{"formula": "Mo2Se3Te", "sg": "#156", "case": "-2% biaxial strain in the (0001) plane", "xc": "PBE+D3(BJ)", "mean atomic volume [A^3/atom]": 20.1}
{"formula": "AlGa3N4", "sg": "#6", "case": "at 20 GPa", "xc": "GGA-PBEsol", "mean atomic volume [A^3/atom]": 10.2}
{"formula": "TiW2HfSi8", "sg": "#38", "xc": "PW91", "mean atomic volume [A^3/atom]": 15.0}
{"formula": "Mg4GeSiO8", "sg": "#156", "case": "+2.25% biaxial strain in the (10-10) plane", "xc": "rigid-ion Morse (force field)", "mean atomic volume [A^3/atom]": 11.4}
{"formula": "Zn4CuMn3", "sg": "#229", "case": "-3% biaxial strain in the (111) plane", "xc": "GGA-PBE", "mean atomic volume [A^3/atom]": 12.9}
{"formula": "Ge3Si3C", "sg": "#8", "xc": "GGA-PBEsol", "mean atomic volume [A^3/atom]": 18.0}
{"formula": "Sn2Li7", "sg": "#65", "case": "+1.5% uniaxial strain along [010]", "xc": "rev-vdW-DF2", "mean atomic volume [A^3/atom]": 18.1, "measured": "unstrained Sn2Li7 (Cmmm): volume 17.84 Å³/atom (diffraction)"}
{"formula": "VNbTi2O8", "sg": "#47", "case": "-2% biaxial strain in the (100) plane", "xc": "GGA-PBEsol", "mean atomic volume [A^3/atom]": 10.3}
{"formula": "fcc iridium", "sg": "#225", "xc": "r²SCAN", "mean atomic volume [A^3/atom]": 14.3, "measured": "volume 14.15 Å³/atom (diffraction)"}
{"formula": "SiGe", "sg": "#187", "case": "at 0.5 GPa", "xc": "Tersoff (force field)", "mean atomic volume [A^3/atom]": 21.2}
{"formula": "In5AlN6", "sg": "P-4m2", "xc": "LDA", "mean atomic volume [A^3/atom]": 14.4}
{"formula": "beta-lead dioxide", "case": "+0.8% uniaxial strain along [110]", "xc": "PET-OMat-S (machine-learned potential)", "mean atomic volume [A^3/atom]": 14.9, "measured": "unstrained PbO2 (P42/mnm): volume 13.88 Å³/atom (diffraction)"}
{"formula": "MoRuSi", "sg": "P-62m", "xc": "PET-OMat-S (machine-learned potential)", "mean atomic volume [A^3/atom]": 14.1}
{"formula": "barium zirconate", "sg": "#140", "xc": "GGA-PBEsol", "mean atomic volume [A^3/atom]": 14.6, "measured": "BaZrO3 (Pm-3m): volume 14.73 Å³/atom (diffraction)"}
{"formula": "AgCsO", "sg": "#139", "case": "-1% biaxial strain in the (001) plane", "xc": "GGA-PBE", "mean atomic volume [A^3/atom]": 28.1, "measured": "unstrained AgCsO (I4/mmm): volume 26.96 Å³/atom (diffraction)"}
{"formula": "Ta2AsP", "sg": "Imm2", "xc": "vdW-DF-C09", "mean atomic volume [A^3/atom]": 16.4}